Formula; Space group; System; lab value; Functional; Remark; Result
ilmenite-type sodium niobate; R-3; -2% uniaxial strain along [11-20]; unstrained NaNbO3 (Pbcm): smallest direct gap = 4.45 eV (295 K, spectroscopic ellipsometry); HSE06@PBE; -; calculated minimum vertical band gap 5.982 eV
tetragonal Pb2HgSeTe2; I4mm; -; -; DFT (PBE); -; average DOS within approximately ±0.2 eV of the Fermi level 0.434 states/eV per atom
tetragonal CoNiSi4; P4/mmm; -0.8% uniaxial strain along [100]; -; GFN1-xTB (tight binding); -; "total energy per atom referenced to zero strain 0.069 meV/atom; σ (uniaxial, tension positive) -0.633 GPa"
hexagonal TbNi3Sn2; P-62m; -; -; DFT (PBE); -; E_f -0.45 eV/atom
Zr6TiTe2; P-62m; -; -; SCAN; -; calculated energy gap 0.00 eV
orthorhombic ZrTiGe2; Pmma; -; -; PET-OMat-S (machine-learned potential); -; bulk modulus K 111 GPa
Cs2NaYCl6; Fm-3m; -; -; r2SCAN meta-GGA; doubtful; hole effective mass (harmonic mean over directions) 1.788 m0
tetragonal Al3PAs2; I-4m2; +2.25% uniaxial strain along [100], other dimensions held; -; PBE+D3(BJ); -; "total energy per atom referenced to zero strain 4.864 meV/atom; σ (uniaxial, tension positive) 3.096 GPa"
orthorhombic Na3AlCSe; Ima2; +2% biaxial strain in the (001) plane; -; HSE06@PBE; -; calculated minimum vertical band gap 1.607 eV
beta-silver bismuth selenide; -; +1.6% biaxial strain in the (10-10) plane, other dimensions held; -; PET-OMat-S (machine-learned potential); -; "total energy per atom referenced to zero strain 4.451 meV/atom; average of the two in-plane principal stresses (tension taken as positive) 1.714 GPa"
monoclinic Ta3V3B8; Cm; -; -; DFT-LDA; -; average DOS within approximately ±0.4 eV of the Fermi level 0.353 states/eV per atom
monoclinic Ta3NbO10; Pm; -; -; DFT (PBEsol); -; volume 13.8 A^3/atom
hexagonal NbPI; P-6m2; -; -; PBE+D3(BJ); -; volume 21.8 A^3/atom
tetragonal Na3ScF2Br4; I4/mmm; -; -; HSE03; -; calculated energy gap 4.70 eV
monoclinic CsLuS2O8; C2/m; +1% biaxial strain in the (100) plane; -; PBE+D3(BJ); -; calculated minimum vertical band gap 5.587 eV
tetragonal Sn3GeO8; I-42m; -2.4% biaxial strain in the (001) plane; -; DFT (PBE); -; calculated energy gap 1.33 eV
AlAsO4; P3121; +3% biaxial strain in the (0001) plane; unstrained AlAsO4 (P3121): volume = 13.63 Å³/atom (293 K, diffraction); PET-OMat-S (machine-learned potential); -; volume 15.3 A^3/atom
BiGa; Fm-3m; -; -; PET-OMAD-S (machine-learned potential); -; volume 25.5 A^3/atom
Cu3Au-type Pt3Zn; -; -; volume = 14.75 Å³/atom (diffraction); PET-OMAD-S (machine-learned potential); -; volume 14.5 A^3/atom
Sn3S2Se4; -; ultrathin sheet, +0.8% biaxial strain in its plane; -; DFT (PBEsol); doubtful; effective mass of electrons 0.33 m0
orthorhombic Pb2ZrTiO6 (PZT 50/50); Pmm2; -; -; DFT (PBE); doubtful; effective mass of electrons 1.18 m0
tetragonal Ba2RuMnBi4; I-4m2; +1.5% biaxial strain in the (001) plane; -; DFT (PBE); doubtful; "lattice parameter a 4.673 Å; lattice constant c 23.16 Å; mass density 8.319 g/cm3; nearest-neighbor distance averaged over all atoms 3.085 Å; smallest first-neighbour distance of bismuth 2.697 Å; distance from Bi to its farthest first-shell neighbor 3.304 Å"
orthorhombic GaBN2; Pmm2; at 3 GPa; -; PBE0@PBE; -; calculated energy gap 4.53 eV
rhombohedral Ga5PAs4; R3m; +0.5% biaxial strain in the (0001) plane; -; DFT-LDA; -; hole effective mass (harmonic mean over directions) 0.076 m0
triclinic NaVOH3; P-1; -; -; DFT (PBE); not the ground state; volume 11.0 A^3/atom
Sn2S2SeTe; P3m1; +1.5% biaxial strain in the (0001) plane; -; PBE+D3(BJ); -; "average DOS within approximately ±0.2 eV of the Fermi level 0.239 states/eV per atom; total energy per atom referenced to zero strain 3.480 meV/atom; average of the two in-plane principal stresses (tension taken as positive) 1.556 GPa"
WSTe; Pm; -; -; MACE-MPA-0+D3(BJ) (machine-learned potential); -; volume 20.6 A^3/atom
CsCl-type RbI; Pm-3m; on the lattice of KI; unstrained RbI (rocksalt, Fm-3m): band gap = 6.1 eV; HSE06@PBE; -; calculated minimum vertical band gap 4.819 eV
α-aluminum fluoride; -; -; band gap = 11.0 eV (approximate value); DFT (PBE); -; calculated minimum vertical band gap 7.552 eV
tetragonal MnFeAl2; P4/mmm; -1.5% uniaxial strain along [100]; -; PET-OMat-S (machine-learned potential); -; "total energy per atom referenced to zero strain 1.491 meV/atom; σ (uniaxial, tension positive) -2.563 GPa"
rhombohedral In3AlO6; R3; -3.6% biaxial strain in the (0001) plane; -; MACE-MPA-0 (machine-learned potential); -; "total energy per atom referenced to zero strain 35.71 meV/atom; average of the two in-plane principal stresses (tension taken as positive) -13.84 GPa"
A-type neodymium oxide; -; +0.5% biaxial strain in the (0001) plane; -; PET-OMat-S (machine-learned potential); -; "total energy per atom referenced to zero strain 0.515 meV/atom; average of the two in-plane principal stresses (tension taken as positive) 1.084 GPa"